Calculated properties

According to r2SCAN, TiWP2 (P-3m1, no. 164) has a phonon-limited resistivity at 300 K of 40.0 μΩ cm.
According to PET-OMAD-S (machine-learned potential), CsGeSbCl6 (P312) has a bulk modulus of 13 GPa.
According to r2SCAN, ZrMoNbN3 (P3m1, no. 156) has an energy of formation of -1.06 eV/atom.
In experiments on Sc2O3 (Ia-3), the highest zone-centre phonon is 669 cm⁻¹ (powder, Raman). According to BLYP, scandia (P6_3/mmc, no. 194) (remark: without LO-TO splitting) has a top optical phonon of 635 cm-1.
At the PBEsol level, TaRuIrCu (Pmmm, no. 47) shows a lowest optical phonon at the zone centre (negative if imaginary) of 113.2 cm⁻¹, an electron-phonon coupling constant λ of 0.373 and an electrons' mean free path at 300 K of 5.194 nm.
According to HSE06, CsKAg2O4 (C2, no. 5) (remark: doubtful: the result may have an error that comes from the set-up or the analysis) has a mean distance from K to its 6 nearest neighbours of 3.007 Å.
At the OFR2 level, La4Ru4Si3Ge (I4mm) (at 1.5 GPa) shows a density of states within about 0.4 eV of the Fermi level of 0.683 states/eV per atom.
At the PET-MAD-S 1.6 (machine-learned potential) level, K3Bi3TeS2Se3 (Cm) shows a bulk modulus of 33 GPa.
At the mBEEF level, InGa2Ge (R-3m, no. 166) shows a volume of 20.1 Å³/atom.
Experimentally, Al0.5In0.5N (alloy, wurtzite, P63mc) has an optical gap of 2.56 eV (film, sputtered on sapphire, degenerate n-type 10^20-10^21 cm-3, Burstein-Moss shifted). At the LAK level, InAlN2 (R3m, no. 160) shows a calculated smallest direct gap of 1.562 eV.
At the MS0 level, cuprite (copper(I) oxide) (uniaxially strained by +3% along [110]) shows an energy relative to the unstrained cell of 1.226 meV/atom and a uniaxial stress, positive in tension of 0.868 GPa.
At the SOGGA11 level, In4Al3N7 (R3m) shows an energy of formation of -0.31 eV/atom.